Benchmark for zinc-blende GaP (F-43m)

Debye temperature
- calculated, r2SCAN0: 466 K
- calculated, r2SCAN: 450 K
- calculated, PET-OMat-S+D3(BJ) (machine-learned potential): 426.4 K
- calculated, SCAN: 443 K
- calculated, PBE+D3: 423.9 K
- calculated, PBEsol: 434.1 K
- calculated, LDA: 445.7 K
- calculated, revPBE: 422 K
- calculated, vdW-DF2: 407 K
- calculated, PBE0: 454 K
- calculated, revPBE+D3: 431 K
- calculated, r2SCANh: 459 K
- calculated, HSE06: 452 K
- calculated, PBE+D4: 436 K
- experiment: 456 K (zincblende)
- experiment: 468 K (zincblende)
- experiment: 445 K (zincblende)
- experiment: 446 K (300 K)

Grüneisen parameter at 300 K
- calculated, LDA: 0.69
- calculated, first-order quasi-harmonic phonons in HSE06 (with r2SCAN's k-mesh correction): 0.72
- calculated, PET-OMAD-S (machine-learned potential): 0.631
- calculated, r2SCAN: 0.735
- calculated, PBEsol, quasi-harmonic to first order: 0.71
- calculated, PBEsol: 0.695
- calculated, r2SCAN, quasi-harmonic to first order: 0.76
- calculated, a learned potential, quasi-harmonic to first order, on a structure that the potential relaxed and DFT didn't: 0.7
- experiment: 0.76 (high-temperature value, thermal expansion)

Electron mobility at 300 K
- calculated, AMSET in r2SCAN: 364 cm²/(V s)
- calculated, PBEsol on HSE06 bands + SOC: 278.7 cm²/(V s)
- experiment: 200 cm²/(V s)
- experiment: 0.019 m²/(V s), or 190 cm²/(V s) (293 K)
- experiment: 250 cm²/(V s) (300 K, handbook's upper value for pure samples)
- experiment: 150 cm²/(V s) (zincblende, 300 K)